Simulation summary

* B4NAs2Sb [No. 121], at 0.5 GPa: PBEsol calculated lowest direct bandgap 1.309 eV
* zinc-blende gallium nitride, +3% [110]/[001] shear strain: DD-r²SCANH+SOC calculated lowest direct bandgap 3.355 eV [measured: unstrained GaN (zincblende, F-43m): band gap 3.28 eV (0 K)]
* InGeTe3 [No. 162]: DD-r²SCANH calculated lowest direct bandgap 0.909 eV
* SrAg2S2 [No. 141]: M08-SO calculated lowest direct bandgap 4.855 eV
* KTlS2 [P-6m2]: r2SCAN calculated lowest direct bandgap 2.104 eV
* ordered Mg0.25Zn0.75S0.75Te0.25 [No. 156]: r²SCAN0 calculated lowest direct bandgap 2.442 eV
* Na2H2ClF3 [No. 6], under biaxial strain of +4.5% in the (001) plane, other dimensions fixed: r2SCAN calculated lowest direct bandgap 5.509 eV
* AgI (silver iodide) [No. 164]: RS-DDH calculated lowest direct bandgap 3.122 eV [measured: AgI (P63mc): band gap 2.8 eV]
* SrBi2Sc2O7 [No. 155]: r²SCAN+D3(BJ) calculated lowest direct bandgap 4.069 eV
* BiNbO4 (bismuth niobate) [No. 36], under biaxial strain of +2% in the (001) plane, other dimensions fixed: PBEsol0 calculated lowest direct bandgap 4.602 eV [measured: BiNbO4 (P-1): optical gap 3.36 eV (at an unstated temperature, by diffuse reflectance, on a polycrystal)]
* PbMg2SeTe2 [No. 8]: PBEsol calculated lowest direct bandgap 1.842 eV
* Ag2ZnSnS4 (silver zinc tin sulfide) [No. 121], ε_biax = +1% in the (110) plane: GLLB-SC calculated lowest direct bandgap 1.254 eV
* CdS (cadmium sulfide) [No. 160], ε_biax = +2.25% in the (0001) plane: LDA calculated lowest direct bandgap 1.103 eV [measured: unstrained CdS (wurtzite, P63mc): band gap 2.42 eV (at Γ)]
* CdAlGaSe3Te [No. 1], ε_biax = +1.5% in the (100) plane: HSE06 calculated lowest direct bandgap 2.473 eV
* ordered Cd0.2Zn0.8Te [No. 156], ε_biax = -2% in the (0001) plane: r2SCAN calculated lowest direct bandgap 1.340 eV
* AuNO3 [No. 167]: r2SCAN calculated lowest direct bandgap 0.689 eV
* ordered CdS0.5Se0.5 [No. 160], ε_biax = -3% in the (0001) plane: PBEsol+D3(BJ) calculated lowest direct bandgap 0.629 eV
* Ba3Sc2WO9 [P-3m1]: LDA calculated lowest direct bandgap 2.501 eV
* Sr4GeS5 [No. 139]: WC calculated lowest direct bandgap 1.230 eV
* MgBr2 [R-3m]: HSEsol calculated lowest direct bandgap 5.480 eV [measured: MgBr2 (P-3m1): band gap 8.2 eV]
* BaSrTiS4 [No. 11]: PBEsol calculated lowest direct bandgap 2.073 eV
* SnHfF6 [No. 225]: LDA calculated lowest direct bandgap 4.519 eV
* K3VO4 (potassium orthovanadate) [No. 121], ε_biax = +2% in the (001) plane: HSE06 calculated lowest direct bandgap 5.256 eV
* NaAgF6 [No. 166], at 1.5 GPa: HSE06 calculated lowest direct bandgap 3.183 eV
* Cd4MgZnSe5Te [No. 8], ε_biax = -2% in the (001) plane: LDA calculated lowest direct bandgap 0.492 eV
* GeO2 (germanium dioxide) [No. 87]: evGW0@PBEsol calculated lowest direct bandgap 5.592 eV [measured: GeO2 (rutile, P42/mnm): band gap 4.68 eV (10 K, optical absorption)]
* RbPbI3 [I4/mcm], on the lattice of CsPbI3: HSE06 calculated lowest direct bandgap 2.168 eV
* GeO [Imm2]: HSE06 calculated lowest direct bandgap 3.328 eV
* B5N2P2As [No. 119], at 2.5 GPa: B3PW91 calculated lowest direct bandgap 1.568 eV
* ordered ZnSn0.5Si0.5N2 [No. 82]: HSE06 calculated lowest direct bandgap 2.869 eV
* MgAgCl3 [No. 148]: r²SCAN0 calculated lowest direct bandgap 5.782 eV
* rock-salt magnesium selenide, ε_biax = +3% in the (110) plane: HSE06 calculated lowest direct bandgap 3.027 eV [measured: unstrained MgSe (zinc blende, F-43m): band gap 4.05 eV (300 K)]